First-principles data

GaIrCaSi (R3m, #160) was studied in r2SCAN, where its formation energy per atom equals -0.69 eV/atom.

Measurements on GaNbO4 (C2) find a volume of 12.59 Å³/atom (diffraction). Within PET-OMAD-S (machine-learned potential), GaNbO4 (P21212) is found to have a cell volume per atom of 10.7 A^3/atom.

Within PET-MAD-S 1.6 (machine-learned potential), AlYLaCd (F-43m, #216) is found to have a longitudinal wave velocity of the polycrystalline aggregate of 4.027 km s⁻¹, an aggregate shear-wave velocity VS of 2.174 km s⁻¹ and a Debye temperature derived from elastic moduli of 241.2 K.

Within PBEsol, SnSiS4 (I-4, #82) is found to have a formation energy per atom of -0.52 eV/atom.

PtMn3P (P-4m2, #115) was studied in PBEsol, where its cell volume per atom equals 15.5 A^3/atom.

Ca2Sr2BaO5 (C2/m, #12) was studied in rigid-ion Morse (force field), where its aggregate shear-wave velocity VS equals 3.043 km s⁻¹ and its Debye temperature derived from elastic moduli equals 398.1 K.

CdPb4Se2Te3 (R3m, #160) was studied in r2SCAN, where its cell volume per atom equals 31.2 A^3/atom.

Within revTPSS, Y2Ni2Te (P-6m2) (+2% biaxial strain in the (0001) plane) is found to have a near-Fermi-level density of states (DOS, window half-width ≈ 0.2 eV) of 1.164 states/eV per atom.